At the DFT (r2SCAN) level, ordered KBa₀.₅Sr₀.₅I₃ [No. 12] shows a theoretical density of 3.815 g/cm3, an average nearest-neighbour interatomic distance of 3.380 Å, a cell parameter a of 15.65 Å, a b-axis length of 4.827 Å, a c-axis lattice parameter of 12.28 Å and a conventional unit cell angle β of 92.89 degrees.
At the DFT (r2SCAN) level, SnZnPb₂S₄ [No. 25] shows a theoretical density of 6.210 g/cm3, an average nearest-neighbour interatomic distance of 2.678 Å, a cell parameter a of 3.959 Å, a b-axis length of 5.799 Å, a c-axis lattice parameter of 8.463 Å and an average nearest-neighbor distance at the 6-coordinate Zn site of 2.762 Å.
At the DFT (r2SCAN) level, Ti3VC2Si2 [Pm] shows a theoretical density of 4.522 g/cm3, an average nearest-neighbour interatomic distance of 2.177 Å, a cell parameter a of 5.240 Å, a b-axis length of 3.051 Å, a c-axis lattice parameter of 6.528 Å and a conventional unit cell angle β of 104.9 degrees.
At the DFT (r2SCAN) level, AuPtCa₂ [No. 225] shows a theoretical density of 8.826 g/cm3, an average nearest-neighbour interatomic distance of 3.067 Å, a cell parameter a of 7.083 Å and an average nearest-neighbor distance at the 8-coordinate Pt site of 3.067 Å.
According to DFT (r2SCAN), HgLi₂SiTe₄ [No. 121] has a theoretical density of 5.109 g/cm3, an average nearest-neighbour interatomic distance of 2.620 Å, a cell parameter a of 6.228 Å, a c-axis lattice parameter of 12.62 Å and an average nearest-neighbor distance at the 4-coordinate Li site of 2.727 Å.
At the DFT (r2SCAN) level, ordered PdIn₀.₅Ga₀.₅ [No. 123] shows a theoretical density of 10.31 g/cm3, an average nearest-neighbour interatomic distance of 2.696 Å, a cell parameter a of 3.086 Å, a c-axis lattice parameter of 6.721 Å and an average nearest-neighbor distance at the 8-coordinate Ga site of 2.633 Å.
At the DFT (r2SCAN) level, ordered Ta₀.₅Nb₂.₅N₅ [No. 8] shows a theoretical density of 6.353 g/cm3, an average nearest-neighbour interatomic distance of 1.988 Å, a cell parameter a of 10.30 Å, a b-axis length of 3.865 Å, a c-axis lattice parameter of 10.32 Å and a conventional unit cell angle β of 90.05 degrees.
According to DFT (r2SCAN), Hf2ZrTi3Nb3Ga3 [Cmm2] has a theoretical density of 8.316 g/cm3, an average nearest-neighbour interatomic distance of 2.821 Å, a cell parameter a of 4.768 Å, a b-axis length of 14.29 Å, a c-axis lattice parameter of 6.327 Å and a mean bond length at the Hf site for 14-fold coordination of 3.085 Å.
At the DFT (PBEsol) level, SrRuIrSe6 [P312] shows a theoretical density of 6.984 g/cm3, an average nearest-neighbour interatomic distance of 2.536 Å, a cell parameter a of 6.858 Å, a c-axis lattice parameter of 4.989 Å and an average nearest-neighbor distance at the 2-coordinate Se site of 2.488 Å.
According to DFT (PBEsol), RbAsCl₃F [No. 1] has a theoretical density of 2.631 g/cm3, an average nearest-neighbour interatomic distance of 2.320 Å and an avg. NN distance (Cl) of 2.377 Å.
At the HSE06+D3 level, LiYCl4 [C2/m] shows a theoretical density of 2.550 g/cm3, an average nearest-neighbour interatomic distance of 2.610 Å, a cell parameter a of 13.72 Å, a b-axis length of 3.912 Å, a c-axis lattice parameter of 6.603 Å and a conventional unit cell angle β of 119.1 degrees.
At the DFT (r2SCAN) level, SnMo₂C [No. 187] shows a theoretical density of 9.238 g/cm3, an average nearest-neighbour interatomic distance of 2.373 Å, a cell parameter a of 3.032 Å, a c-axis lattice parameter of 7.283 Å and an average nearest-neighbor distance at the 12-coordinate Sn site of 2.967 Å.
According to DFT (r2SCAN), Al₃CoMg₂ [No. 194] has a theoretical density of 3.261 g/cm3, an average nearest-neighbour interatomic distance of 2.645 Å, a cell parameter a of 5.227 Å, a c-axis lattice parameter of 8.112 Å and an average nearest-neighbor distance at the 6-coordinate Co site of 2.506 Å.
According to DFT (r2SCAN), Pt₂MgYSb₂ [No. 115] has a theoretical density of 9.205 g/cm3, an average nearest-neighbour interatomic distance of 2.784 Å, a mean bond length at the Mg site for 4-fold coordination of 2.756 Å and a mean bond length at the Y site for 4-fold coordination of 2.839 Å.
At the DFT (r2SCAN) level, NiCu₂ScB [No. 123] shows a theoretical density of 6.455 g/cm3, an average nearest-neighbour interatomic distance of 2.144 Å, a cell parameter a of 3.959 Å, a c-axis lattice parameter of 3.964 Å and an average nearest-neighbor distance at the 2-coordinate Cu site of 1.980 Å.
According to DFT (r2SCAN), Mg₄ClF₇ [No. 6] (remark: doubtful: two programs disagree under PBEsol) has a theoretical density of 2.692 g/cm3 and a c-axis lattice parameter of 9.745 Å.
At the hybrid DFT (HSE06) level, Lu3Cu2AgO6 [C2/m] shows a theoretical density of 7.859 g/cm3, an average nearest-neighbour interatomic distance of 1.977 Å, a cell parameter a of 5.969 Å, a b-axis length of 10.31 Å, a c-axis lattice parameter of 6.198 Å and a conventional unit cell angle β of 108.5 degrees.
At the DFT (r2SCAN) level, MnBa₂TeO₆ [No. 225] (remark: not the ground state) shows a theoretical density of 6.607 g/cm3 and a cell parameter a of 8.223 Å. Experimentally, it has a = 8.226 Å (diffraction).
At the DFT (r2SCAN) level, ordered K₀.₅Rb₁.₅PdH₂ [No. 38] shows a theoretical density of 3.705 g/cm3, an average nearest-neighbour interatomic distance of 2.185 Å, a cell parameter a of 6.021 Å, a b-axis length of 6.024 Å, a c-axis lattice parameter of 12.66 Å and a mean bond length at the Rb site for 5-fold coordination of 2.994 Å.
At the HSE06+D3 level, TiSb2O6F2 [P-3] shows a theoretical density of 4.066 g/cm3, an average nearest-neighbour interatomic distance of 1.866 Å, a cell parameter a of 5.377 Å, a c-axis lattice parameter of 6.938 Å and an average nearest-neighbor distance at the 4-coordinate Sb site of 1.859 Å.
According to DFT (r2SCAN), VTaN [No. 157] has a theoretical density of 11.47 g/cm3, an average nearest-neighbour interatomic distance of 2.051 Å, a cell parameter a of 5.102 Å, a c-axis lattice parameter of 4.736 Å and an average nearest-neighbor distance at the 3-coordinate V site of 2.006 Å.
According to DFT (r2SCAN), Rh₂Mn₂YLaP₄ [No. 21] has a theoretical density of 7.026 g/cm3, an average nearest-neighbour interatomic distance of 2.455 Å, a cell parameter a of 5.612 Å, a b-axis length of 10.00 Å, a c-axis lattice parameter of 5.619 Å and an average nearest-neighbor distance at the 4-coordinate Rh site of 2.296 Å.
At the DFT (r2SCAN) level, GaY₃N [No. 221] (+1.6% uniaxial strain parallel to [001]) shows a theoretical density of 5.419 g/cm3, an average nearest-neighbour interatomic distance of 2.567 Å, a shortest Ga–X distance (X in the first shell) of 3.340 Å, a first-shell Ga bond distance (max.) of 3.372 Å and an average strain perpendicular to the loading direction of -0.262 %.
According to DFT (PBEsol), LuAsTe [P4/nmm] has a theoretical density of 9.101 g/cm3, an average nearest-neighbour interatomic distance of 2.924 Å, a cell parameter a of 3.966 Å, a c-axis lattice parameter of 8.756 Å and an average nearest-neighbor distance at the 9-coordinate Lu site of 3.016 Å.
According to r²SCAN+rVV10, W₂ZrSSe₅ [No. 156] has a theoretical density of 7.564 g/cm3, an average nearest-neighbour interatomic distance of 2.563 Å, a cell parameter a of 3.484 Å, a c-axis lattice parameter of 18.50 Å and an average nearest-neighbor distance at the 6-coordinate W site of 2.562 Å.
At the DFT (PBEsol) level, Nb6GaBi [Pm-3] shows a theoretical density of 9.741 g/cm3, an average nearest-neighbour interatomic distance of 2.623 Å, a cell parameter a of 5.224 Å and an average nearest-neighbor distance at the 12-coordinate Ga site of 2.901 Å.
According to DFT (r2SCAN), ordered LaMn₂Al₀.₅Ga₁.₅C [No. 107] has a theoretical density of 6.487 g/cm3, an average nearest-neighbour interatomic distance of 2.365 Å, a cell parameter a of 5.818 Å, a c-axis lattice parameter of 11.46 Å, a mean bond length at the Al site for 4-fold coordination of 2.583 Å and a mean bond length at the Ga site for 4-fold coordination of 2.577 Å.
According to hybrid DFT (HSE06), Sr2AlNbO6 [P4/mmm] has a theoretical density of 5.428 g/cm3, an average nearest-neighbour interatomic distance of 2.080 Å, a cell parameter a of 3.919 Å, a c-axis lattice parameter of 7.791 Å and an average nearest-neighbor distance at the 11-coordinate Sr site of 2.758 Å.
At the DFT (r2SCAN) level, LaAuCdGe2 [I-4m2] shows a theoretical density of 9.046 g/cm3, an average nearest-neighbour interatomic distance of 2.743 Å, a cell parameter a of 4.390 Å, a c-axis lattice parameter of 11.31 Å and an average nearest-neighbor distance at the 4-coordinate Cd site of 2.710 Å.
At the r²SCAN+rVV10 level, Pb₂TeBr₂ [No. 166] shows a theoretical density of 6.697 g/cm3, an average nearest-neighbour interatomic distance of 3.089 Å, a cell parameter a of 4.502 Å, a c-axis lattice parameter of 29.74 Å and an average nearest-neighbor distance at the 6-coordinate Te site of 3.241 Å.
According to DFT (r2SCAN), ordered MgTe₀.₇₅Se₀.₂₅ [No. 221] has a theoretical density of 4.649 g/cm3, an average nearest-neighbour interatomic distance of 2.922 Å, a cell parameter a of 5.845 Å, a mean bond length at the Se site for 6-fold coordination of 2.922 Å and a mean bond length at the Te site for 6-fold coordination of 2.922 Å.
According to DFT (r2SCAN), ordered CaZn₀.₅Cd₀.₅Si [No. 12] has a theoretical density of 3.897 g/cm3, an average nearest-neighbour interatomic distance of 2.694 Å, a cell parameter a of 18.07 Å, a b-axis length of 4.325 Å, a c-axis lattice parameter of 7.534 Å and a conventional unit cell angle β of 114.6 degrees.